Simulation summary

| Formula | Symmetry | Method | Calculated band gap [eV] | experimental value |
|---|---|---|---|---|
| ordered GaSn₀.₅Si₀.₅S₃ | P1 | HSE06 | 3.48 | - |
| BiSeI | Pnma | HSE06 | 2.17 | band gap 1.31 eV (single crystal, optical measurement) |
| BaUO2Br6 | P-1 | HSE06 | 2.81 | - |
| Cs₂BeSiS₄ | C2 | DD-r2SCANH with spin-orbit coupling | 5.77 | - |
| ordered Cs₀.₅Rb₀.₅SnBr₃ | Amm2 | HSE06 | 1.07 | - |
| Ni4CoO5 | I4/m | r2SCAN+U | 3.23 | - |
| RbSrCl₃ | Pnma | r2SCAN+rVV10 | 6.04 | - |
| SrSn₃F₈ | P4mm | HSE06 | 3.90 | - |
| BaHf₄S₈ | R3m | r2SCAN | 0.00 | - |
| BaCu₃InS₄ | Ama2 | HSE06 | 2.01 | band gap 2.02 eV (UV-vis diffuse reflectance) |
| Ba₂ThPoO₆ | R-3 | DD-r2SCANH with spin-orbit coupling | 3.62 | - |
| K3AuHgC16 | P-6m2 | r2SCAN | 0.00 | - |
| ThTiBr₈ | P-43m | r2SCAN+rVV10 | 2.87 | - |
| Na₂Cr₂O₇ | C2/m | B3LYP | 4.31 | - |
| Li₃Ge₂Cl₇ | P-1 | r2SCAN+rVV10 | 3.35 | - |
| WOCl₃ | Imm2 | HSE06 | 1.44 | - |
| GaSbO4 | Pnc2 | r2SCAN | 2.13 | - |
| double perovskite Sr₂MgWO₆ | I4/m | HSE06 | 4.56 | optical gap 3.6 eV (onset of absorption, approximate) |
| Tl₄BS₃Br | Cm | DD-r2SCANH with spin-orbit coupling | 2.53 | - |
| CsGeAs₃O₆ | R3 | G0W0 with spin-orbit coupling | 5.50 | - |
| Li₄Ge₃Te₆ | C2 | HSE06 | 1.07 | - |
| Cr₂NbN₃ | P-6m2 | HSE06 | 0.39 | - |
| Rb₃TaO₄ | I-42m | r2SCAN | 3.91 | - |
| Cs₂KSbF₆ | R3m | HSE06 | 5.46 | - |
| KLu₂F₇ | Cmmm | r2SCAN | 6.61 | - |
| Sr2GaAlSi2 | Pmm2 | r2SCAN | 0.00 | - |
| KCuAu₂S₂ | P2₁/m | DD-r2SCANH with spin-orbit coupling | 2.17 | - |
| W₂AlB₄ | Immm | PBE | 0.00 | - |
| BaBeAlI₇ | P1 | an optimally tuned hybrid with spin-orbit coupling | 5.05 | - |
| HgCl | R3m | HSE06+D3 | 2.32 | HgCl (I4/mmm): band gap 3.5 eV |
| YSeF | P4/nmm | r2SCAN | 1.48 | - |
| Ba₂Bi | I4/mmm | r2SCAN | 0.00 | - |